First-principles data

With PBEsol, we obtain for vanadium-site Mo in tetragonal intermetallic Ta6VRu (I4/mmm, tetragonal) (1/4 substitution) a substitution energy of -0.54 eV.

With PBEsol, we obtain for the (10-10) surface of MnNi5 (P-62m) (7.4 Å film) a work function of 4.64 eV.

Calculations on a (100)-oriented tetragonal Br1 Eu1 O1 surface (P4/nmm, tetragonal) (d_slab = 9.9 Å) with HSE06 (remark: doubtful: it includes the strain energy of another functional's geometry) yield a surface energy of 0.80 J/m².

Calculations on orthorhombic V2P (vanadium phosphide) (Pnma, orthorhombic) with rSCAN yield a density of states within about 0.4 eV of the Fermi level of 0.758 states/eV per atom.

With LDA, we obtain for tetragonal Br4 Cl2 Rb2 Tc1 (I4/mmm, tetragonal) a density of states within about 0.2 eV of the Fermi level of 1.085 states/eV per atom.

Calculations on Sc6IrCo5 (Cmmm) with r2SCAN yield a lattice constant a of 4.464 Å, a lattice constant b of 13.39 Å, a lattice constant c of 6.306 Å, a density of 6.667 g/cm³, a mean distance to the nearest neighbour of 2.718 Å and a shortest distance between two atoms of 2.714 Å.

Calculations on Ni6MnFe5 (Cm) with HSEsol yield a net magnetic moment of 1.92 μB per atom.

Calculations on Zr2TaMoC4 (R3m) with PBEsol (remark: without LO-TO splitting) yield a highest zone-center phonon frequency of 683 cm⁻¹.

Calculations on Ni-site Fe (4-fold site) in orthorhombic Ni2VS4 (nickel vanadium sulfide) (Imma, orthorhombic) (1/8 substitution) with LDA yield a density of states within about 0.4 eV of the Fermi level of 0.658 states/eV per atom, a spin polarisation near the Fermi level of 1.18 %, a net spin moment of the cell of 2.537 μB and a largest spin moment on one atom of 1.137 μB.

Calculations on Mg2AgInSe4 (I-42m) with HSE06 yield a shear modulus (Hill average) of 16.12 GPa, a Young's modulus (Hill average) of 43.59 GPa, an elastic constant C11 of 62.32 GPa, an elastic constant C12 of 43.30 GPa, an elastic constant C13 of 42.65 GPa and an elastic constant C33 of 59.70 GPa.

With r2SCAN, we obtain for monoclinic Sr3Ga2As4 (strontium gallium arsenide) (C2/c, monoclinic) a lattice constant a of 13.55 Å, a lattice constant b of 10.52 Å and a lattice constant c of 6.832 Å.

With r2SCAN, we obtain for the (11-20) surface of rhombohedral Sc2InS (scandium indium sulfide) (R3m, rhombohedral) (d_slab = 3.5 Å) a mean distance to the nearest neighbour of 2.597 Å, a distance between the film's outermost nuclei of 2.270 Å and a shortest distance between two atoms of 2.505 Å.

Calculations on a neutral Ta vacancy in KBaTa2O6 (Fm-3m) (30-atom cell) with r2SCAN+SOC yield a density of states within about 0.4 eV of the Fermi level of 0.472 states/eV per atom.

Calculations on Al-site Pt in hexagonal AgAlO2 (silver aluminum oxide) (P63/mmc, hexagonal) (1/8 substitution) with HSE06 (remark: doubtful: the moment doesn't fit the electron count, so bands are partly filled on this k-mesh) yield a theoretical widest gap near the Fermi level of 2.113 eV, a theoretical gap between filled and empty levels of 0.000 eV, a net spin moment of the cell of 0.778 μB and a largest spin moment on one atom of 0.262 μB. When undoped AgAlO2 (Pna21) is measured, the band gap is 2.95 eV (powder).

With HSEsol, we obtain for the (110) surface of La4YCu5 (P4/mmm) (10.0 Å film) a theoretical band gap of 0.00 eV.

Calculations on monoclinic Sn2PtS6 (tin platinum sulfide) (C2/m, monoclinic) with LDA yield a hole mass (harmonic mean over directions) of 0.620 m_e.